DFT results

Calculations on a neutral Mo vacancy defect in NbMoS2Se2 [P-6m2] (24 atoms per supercell) with PBE+D3(BJ) yield a mean outward NN displacement Δr around the defect of -0.038 Å and a maximum displacement of a host atom from its unrelaxed position of 0.038 Å.
With MACE-MPA-0 (machine-learned potential), we obtain for a neutral Hf vacancy defect in ordered Hf0.5Ti0.5Te2 [P-3m1] (24-atom supercell, referenced to the pure elements) (remark: doubtful: it includes the strain energy of another functional's geometry) an E_form of 3.6 eV.
With AM05, we obtain for the ZrSi2(0 0 1) surface [Cmcm] (9.2 Å slab) a near-Fermi-level density of states (DOS, window half-width ≈ 0.2 eV) of 0.380 states/eV per atom.
Calculations on CrNi3 [P-6m2] with PBEsol (remark: without LO-TO splitting) yield a highest optical phonon frequency at Γ of 326 cm⁻¹.
With PBEsol, we obtain for a 2D sheet of HfZrN2Cl2 (remark: doubtful) a conduction band minimum below the vacuum level of 4.6 eV.
Calculations on a (1 1 0)-oriented surface of tiemannite (HgSe) (17.4 Å slab) with Stillinger-Weber (force field) yield a surface energy σ of 0.5 J/m².
With PET-OMAD-S (machine-learned potential), we obtain for the ordered Ge2.5Si0.5C(11-20) surface [P3m1] (3.6 Å slab) a surface energy σ of 0.7 J/m².
Calculations on CuFeTi2O6 [R3] with r2SCAN yield a maximum atom-resolved spin moment of 3.816 μ_B.
With PET-OMat-S (machine-learned potential), we obtain for In substituting for Si in YFe2Si2 [I4/mmm] (1 in 10) a substitution energy of 2.7 eV.
With PET-OMat-S (machine-learned potential), we obtain for GeSi4C [Imm2] a B0 of 101 GPa.
With PW91, we obtain for the FeB-type TiSi(1 0 0) surface [Pnma] (9.8 Å slab) a near-Fermi-level density of states (DOS, window half-width ≈ 0.2 eV) of 0.570 states/eV per atom.
Calculations on the 2H-CuGaO2(10-10) surface [P6_3/mmc] (5.1 Å slab) with LDA yield a mean distance to the closest neighbouring atom of 1.831 Å, a distance between the top and bottom atomic planes of the slab of 4.162 Å and a minimum interatomic distance of 1.807 Å.
Calculations on a P atom occupying an O lattice site in IrO2 [Pa-3] (12.5% P substitution) with r2SCAN (remark: doubtful) yield a near-Fermi-level density of states (DOS, window half-width ≈ 0.4 eV) of 0.461 states/eV per atom.
Calculations on a 2D sheet of InGaSe3 [R3m] (3 monolayers) with LDA (remark: doubtful) yield a work function of 6.2 eV.
Calculations on the RuIr(11-20) surface [P-6m2] (8.2 Å slab) with PBE yield a mean distance to the closest neighbouring atom of 2.595 Å, a distance between the top and bottom atomic planes of the slab of 6.598 Å and a minimum interatomic distance of 2.587 Å.
With PET-MAD-S 1.6 (machine-learned potential), we obtain for HfGeSi4N8 [I-4] (remark: doubtful: the cell is unstable against strain in DFT) a B0 of 227 GPa.
With HSE03, we obtain for ordered Ge0.5Sn0.5O2 [C2] a calculated band gap Eg of 3.9 eV.
With optB86b-vdW, we obtain for a 2D sheet of ordered MoS0.25Te1.75 [Pm] (1 ML) a near-Fermi-level density of states (DOS, window half-width ≈ 0.2 eV) of 0.322 states/eV per atom.
With PBE, we obtain for galena (PbS) a VRH shear modulus G of 29.57 GPa, an E_Hill of 74.64 GPa, an elastic modulus C11 of 122.0 GPa, an elastic modulus C12 of 17.46 GPa, an elastic modulus C44 of 19.81 GPa and a Poisson's ratio (Hill) of 0.262. Experiment gives PbS (Fm-3m) a shear modulus of 31.9 GPa (galena, single crystal, 298 K), a Young's modulus of 70.2 GPa (rock salt, ultrasonic sound velocity), a C11 of 124 GPa (300 K), a C12 of 28.9 GPa (galena, 298 K), a C44 of 24.8 GPa (galena, single crystal, 298 K) and a Poisson's ratio of 0.276 (isotropic average of measured elastic constants).
With r2SCAN, we obtain for B substituting for C in TiTaCN [R3m] (1 in 7) a unit-cell edge length a of 3.088 Å, a c-axis lattice parameter of 15.21 Å, a mean dopant–neighbour distance over the 6 closest atoms of 2.178 Å and a relative variation of the volume per atom of 0.635 %.
Calculations on the Ga2AlPAs2(11-20) surface [P3m1] (8.0 Å slab) with PBEsol yield an ionization potential of 5.3 eV.
Calculations on a neutral monovacancy in rhombohedral Sb (-2% biaxial strain in the (0001) plane, 32-atom supercell) with PBE yield a near-Fermi-level density of states (DOS, window half-width ≈ 0.4 eV) of 0.349 states/eV per atom.
With r2SCAN, we obtain for a neutral Co vacancy (site 3 of 4) in Th2Co17 [R-3m] (38-atom cell) a mean outward NN displacement Δr around the defect of -0.077 Å and a maximum displacement of a host atom from its unrelaxed position of 0.141 Å.
With PET-MAD-S 1.6 (machine-learned potential), we obtain for a neutral Ge vacancy defect (site 2 of 4) in Sn2Si5Ge7 [Imm2] (28-atom supercell, referenced to the pure elements) an E_form of 2.2 eV.
With PET-MAD-S 1.6 (machine-learned potential), we obtain for Cu12Sn2SiGe [Fmm2] an E_f of 0.0 eV per atom.
Calculations on the PtAgCuZn(1 1 0) surface [Pmm2] (4.5 Å slab) with r2SCAN yield a mean distance to the closest neighbouring atom of 2.598 Å, a distance between the top and bottom atomic planes of the slab of 2.537 Å and a minimum interatomic distance of 2.562 Å.
Calculations on PbCdSSe [R3m] with PBEsol yield a unit-cell edge length a of 4.095 Å and a c-axis lattice parameter of 22.94 Å.
Calculations on ScAlO3 [C2/m] with HSE06 yield a calculated band gap Eg of 6.1 eV.
Calculations on Hf2TaNb2C5 [C2/m] with PBEsol yield a near-Fermi-level density of states (DOS, window half-width ≈ 0.4 eV) of 0.294 states/eV per atom.
With PBEsol, we obtain for a neutral Ti vacancy defect (site 1 of 2) in HfTi2NbSi8 [Pm] (24-atom supercell, referenced to the pure elements) an E_form of 2.6 eV.
Calculations on the L11 CuNi(11-20) surface (6.2 Å slab) with r2SCAN yield a work function of 4.4 eV.
With PBE, we obtain for Na3Cl2I [P-3m1] a B0 of 20 GPa.